HSE12s run on monoclinic Hf2VS3Se3 (Cm, monoclinic), 2D slab, thickness 1 layer finished: magnetization M = 0.2 μB per atom
HSE06 run on tetragonal Co2PtPd (P4/mmm, tetragonal) (remark: doubtful: the cells may be in different spin or electronic states, so their differences needn't come from the stated change) finished: magnetization M = 1.3 μB per atom
GGA-PBEsol run on orthorhombic PuRuB4 (Cmmm, orthorhombic) (remark: not the ground state) finished: magnetization M = 0.7 μB per atom
MS0 run on tetragonal PrTeCl (P4/nmm, tetragonal) finished: magnetization M = 0.7 μB per atom
HISS run on tetragonal UPS (P4/nmm, tetragonal) finished: magnetization M = 0.7 μB per atom [experiment: saturation moment per atom = 0.3467 μB (5 K, spontaneous moment from easy-axis magnetisation)]
r²SCAN run on monoclinic NiSiO3 (C2/c, monoclinic), (001) facet, film 4.9 angstroms in thickness finished: magnetization M = 0.4 μB per atom
LDA run on tetragonal Y2FeAl5Ga (I4mm, tetragonal) (remark: doubtful) finished: magnetization M = 0.1 μB per atom
r²SCAN run on HfRuFeGa (F-43m), (110) surface, 4.3 Å film finished: magnetization M = 0.6 μB per atom
TM run on orthorhombic La2CrFeB8 (Amm2, orthorhombic) finished: magnetization M = 0.2 μB per atom
r²SCAN run on ErAgTe2 (P-421m), (001) surface, 9.4 Å film (remark: doubtful: the cell isn't fully relaxed) finished: magnetization M = 0.7 μB per atom
HSE06 run on FeB (Cmcm) finished: magnetization M = 1.1 μB per atom [experiment: FeB (beta-FeB type, Pnma): saturation moment per atom = 0.55 μB (4 K, magnetometry)]
HSE06 run on IrCo2Ni, (11-20) film, about 8 Å thick, with Pt for the outermost Co (remark: doubtful: the run may have ended in a false, metastable or unconverged electronic or spin state) finished: magnetization M = 1.1 μB per atom
GGA-PBEsol run on orthorhombic MnFe2Co2 (Fmmm, orthorhombic), (010) facet, film 7.9 angstroms in thickness (remark: doubtful) finished: magnetization M = 1.6 μB per atom
PBEsol+U run on La2MnNiO6 (P21/c), (010) surface, 10.8 Å film finished: magnetization M = 0.5 μB per atom
BEEF-vdW run on monoclinic VSnPt2Se8 (C2/m, monoclinic), 2D slab, thickness 1 layer finished: magnetization M = 0.1 μB per atom
r²SCAN run on CrRh2 (P-62m), (10-10) surface, 12.2 Å film (remark: doubtful) finished: magnetization M = 0.7 μB per atom
GGA-PBEsol run on tetragonal Ti2Cu3 (I4/mmm, tetragonal) finished: magnetization M = 0.1 μB per atom
r²SCAN run on MnFe (P-6m2), (11-20) surface, 8.5 Å film finished: magnetization M = 2.9 μB per atom
GGA-PBEsol run on FeIr2Rh (I4/mmm), (100) surface, 3.8 Å film finished: magnetization M = 0.8 μB per atom
EV93 run on orthorhombic FeSeO4 (Pmn2_1, orthorhombic), (100) facet, film 11.9 angstroms in thickness (remark: not the ground state) finished: magnetization M = 0.7 μB per atom
LDA run on tetragonal TiCo2Sn (P4/mmm, tetragonal), (110) facet, film 4.3 angstroms in thickness finished: magnetization M = 0.0 μB per atom
GGA-PBEsol run on tetragonal Co5Pd (P4/mmm, tetragonal), (110) facet, film 3.6 angstroms in thickness finished: magnetization M = 1.6 μB per atom
BEEF-vdW run on rhombohedral Y2Ni2Se (R-3m, rhombohedral) finished: magnetization M = 0.0 μB per atom
WC run on monoclinic CoNi4Cu5 (C2/m, monoclinic), (100) facet, film 18.6 angstroms in thickness finished: magnetization M = 0.4 μB per atom
TM run on FePd2Zn, (110) film, about 8 Å thick finished: magnetization M = 0.9 μB per atom
BLYP run on SrMnSb2 (P4/nmm), (100) surface, 6.5 Å film (remark: not the ground state) finished: magnetization M = 0.5 μB per atom
r2SCAN+rVV10 run on FeTi2Si2 (C2/m), (010) surface, 7.5 Å film finished: magnetization M = 0.4 μB per atom
r²SCAN run on MgMnP (P4/nmm) finished: magnetization M = 0.8 μB per atom
r²SCAN run on Co2Al (I4/mcm) finished: magnetization M = 1.0 μB per atom
LDA run on L12 MnPt3, (311) facet, film 5.8 angstroms in thickness finished: magnetization M = 1.1 μB per atom
GGA-PBEsol run on trigonal LiCeCu2P2 (P-3m1, trigonal), (11-20) facet, film 5.9 angstroms in thickness finished: magnetization M = 0.1 μB per atom
LDA run on FeCoNi3 (I4mm), (110) surface, 3.5 Å film finished: magnetization M = 1.3 μB per atom